* Hf₂CoNiSi₂Ge₂ (#6), Pm chemical order, 50% hetero-pairs: DFT-HSE06 theoretical E_gap 0.00 eV
* Zr₂SnS₂Se₄ (#156): mBEEF theoretical E_gap 0.75 eV
* Fe₂InSi (#123), ISPIN = 1: DFT-r2SCAN theoretical E_gap 0.00 eV
* Zr3Bi2Sn (Cmcm): DFT-r2SCAN theoretical E_gap 0.00 eV
* RbNa₂Tl₃I₆ (#12): MS2 theoretical E_gap 3.12 eV
* CaMgCu2As2 (P-3m1): DFT (LDA) theoretical E_gap 0.00 eV
* Hf3TiS4Se4 (P-3m1), +1.5% biaxial strain in the (0001) plane: HSE06+D3(BJ) theoretical E_gap 0.69 eV
* RuAuF6 (R-3m): WC theoretical E_gap 0.49 eV
* NaLiGeTeO₆ (#146), (0001)-plane biaxial strain: +2%: GW (G0W0@r2SCAN) theoretical E_gap 5.75 eV
* BiAsSe₃ (#11): PBE0 theoretical E_gap 1.52 eV
* Sn3VS2Se6 (P3m1): rev-vdW-DF2 theoretical E_gap 0.00 eV
* Ta₂VSnSe₈ (#156), -3% [112̄0] uniaxial strain: r2SCAN+rVV10 theoretical E_gap 0.00 eV
* CoCu3 (Cmcm), spins up-down-up-down: HISS theoretical E_gap 0.00 eV
* VS₂ (#166): rVV10 (remark: not the ground state; doubtful) theoretical E_gap 0.00 eV
* CaZrSe₃ (#62): DFT-HSE06 theoretical E_gap 1.05 eV
* C₄Cl₃CoO₄Pb (#146): HSE06+D3(BJ) theoretical E_gap 3.47 eV
* trirutile-type MgTa₂O₆: DFT-HSE06 theoretical E_gap 4.46 eV [measured: band gap 4.28 eV (absorption edge in optical transmission)]
* Sr₃MoO₆ (#14), (100)-plane biaxial strain: -1%: DFT-PBEsol theoretical E_gap 2.34 eV
* MgB4 (Pnma), +2.4% biaxial strain in the (001) plane: DFT-HSE06 theoretical E_gap 0.56 eV
* HfRh (#51): DFT-r2SCAN theoretical E_gap 0.00 eV [measured: HfRh (phase not stated): band gap 0 eV (a metal, no gap)]
* SnS (#44), -2% [001] uniaxial strain: rev-vdW-DF2 theoretical E_gap 0.00 eV [measured: unstrained SnS (orthorhombic layered, Pnma): band gap 1.15 eV (80 K, optical absorption)]
* ScPd₅Al₄ (#123): DFT-PBEsol theoretical E_gap 0.00 eV
* CoRh₃Bi₄S₄ (#146): evGW@r2SCAN theoretical E_gap 0.92 eV
* HfZr₇N₈O₄ (#44): DFT-HSE06 theoretical E_gap 2.74 eV
* Ir₃PdNi₄ (#25): DFT-HSE06 theoretical E_gap 0.00 eV
* In₂SnGeTe₄ (#2), P2/m ordered phase: TM theoretical E_gap 0.00 eV
* La₂MnZnAs₂S₂ (#115), (100) biaxial strain, ε_∥ = +1%, ε_⊥ = 0: DFT-HSE06 theoretical E_gap 0.90 eV
* Ag₂CuAl₄ (#160), (0001)-plane biaxial strain: -2%: DFT-PBEsol theoretical E_gap 0.00 eV
* C6H6In2F2O4 (P-1), at 1 GPa: HSE06+D3 theoretical E_gap 4.38 eV
* famatinite (Cu₃SbS₄), uniaxially strained by +1% along [001], zero transverse strain: DFT-HSE06 (remark: doubtful) theoretical E_gap 0.45 eV [measured: unstrained Cu3SbS4 (famatinite, I-42m): band gap 0.74 eV (298 K)]
* Li₄Si₂S₅O (#8): RS-DDH+SOC theoretical E_gap 3.07 eV
* Sr2Ca2Sb2S (I4/mmm), +4.5% shear strain between [001] and [110]: DFT-HSE06 theoretical E_gap 1.36 eV